PET-OMat, by classical dynamics predicts that LaCoGe (#129) (temperature: 1200) has a mean CLTE, 300 K to 1200 K (MD, universal potential) of 13.4 10⁻⁶/K.

r²SCAN+rVV10 gives a (321)-oriented Dy3Se4 surface (#220) a surface energy of 0.8 J m-2.

r²SCAN+rVV10 gives Tl2Cu2SnTe4 (Fmm2) a density ρ of 7.58 g/cc, an energy above the lowest-energy combination of other phases of 20 meV atom⁻¹ and an energy of cohesion of 3.14 eV atom⁻¹.

DD-r²SCANH with spin-orbit coupling gives HeLu2Hf2O7 (#227) a computed band gap E_g of 7.4 eV.

DFT (r2SCAN) predicts that CsNbB2O6 (#31) has a position of the hole polaron level relative to the valence band edge of 2.46 eV and a hole self-trapping energy of 0.859 eV.

r²SCAN+rVV10 gives a (201)-oriented Ti4N surface (#65) a vacuum work function of 4.3 eV.

DFT (r2SCAN) predicts that a neutral O vacancy in BaPdO2 (#63) (oxygen chemical potential at its upper limit) has a formation energy of 3.2 eV.

DFT (r2SCAN) predicts that a (121)-oriented ThMnAl surface (#74) has a non-dissociative CH4 adsorption energy with the r2SCAN functional of -0.21 eV.

DFT (r2SCAN) gives Li32Ta31WO64 (#8) (remark: the magnetic order is undecided) a maximum on-site magnetic moment of 0.40 Bohr magnetons and a saturation magnetisation μ_0M_s of 0.01 T.

DFT (r2SCAN) gives a (110)-oriented Fe3Co4 surface (#139) a meta-GGA (r2SCAN) adsorption energy for *O of -0.824 eV.

When Zr5Al3 (I4/mcm) is measured, the formation enthalpy is -384 kJ/mol (Knudsen effusion). DFT (r2SCAN) gives Zr5Al3 (#140) an enthalpy of formation of -0.4 eV atom⁻¹.

DFT (r2SCAN) predicts that Cd2SeS (P-4m2) has a density ρ of 5.15 g/cc, an energy above the lowest-energy combination of other phases of 7 meV atom⁻¹ and an energy of cohesion of 2.69 eV atom⁻¹.

DFT (r2SCAN) predicts that Y4Al2O (I4/mmm) has an equilibrium crystal shape (ECS) elongation of 1, a flatness of the equilibrium crystal shape of 1.28, an area fraction of the dominant facet family in the Wulff shape of 30 %, a weighted surface energy of the Wulff shape of 1.02 J m-2, a formation energy ΔE_f for a 5 nm crystallite of -0.929 eV atom⁻¹ and a sphericity Ψ of the equilibrium particle shape of 0.94.

DFT (r2SCAN) gives a neutral Ca vacancy in Ca2Ir2Cu (C2/c) a change in total cell magnetization due to one vacancy of 0.00 Bohr magnetons.

DFT (r2SCAN) predicts that NiZnGa4 (#140) has an enthalpy of formation of -0.2 eV atom⁻¹.

DFT (r2SCAN) gives RaMn2P2 (#139) a maximum on-site magnetic moment of 3.75 Bohr magnetons, a saturation magnetisation μ_0M_s of 0.00 T and a FM stabilisation energy against the most favourable competing order of -509 meV per magnetic atom.

the study of a defect (r²SCAN, against HSE06's band edges) gives Rh incorporated on the Ti sublattice in bismuth tetratitanate (Bi2Ti4O11) (#12) an energy of formation of the defect with the Fermi energy at the gap centre, in the growth limit that favours it of 0.66 eV.

hybrid DFT (HSE06) gives Y2Te5 (#63) a computed band gap E_g of 0.0 eV.

DFT (r2SCAN) predicts that Sc3Pt7Si4 (#12) has an average volume per atom of 16 Å3/atom.

DFT (r2SCAN) predicts that the (012) surface of Ni3PtSi4 (P21/m) has a non-dissociative H2O adsorption energy with the r2SCAN functional of -0.68 eV.

r²SCAN+rVV10 predicts that MnCo (#221) has a computed band gap E_g of 0.0 eV.

hybrid DFT (HSE06) predicts that MgZn2As2 (#164) has a computed E_g (direct) of 1.62 eV.

the study of a defect (r²SCAN+rVV10, against HSE06's band edges) gives V on In's site in ZnInAsSe (R3m) an energy of formation of the defect with the Fermi energy at the gap centre, in the growth limit that favours it of 0.95 eV.

an optimally tuned hybrid (PBE-based) gives M'-lutetium tantalate (#13) a tuned short-range exact-exchange admixture of 25.8 % and a spatial spread of the Wannier orbital on which the hybrid functional is tuned of 1.10 Å².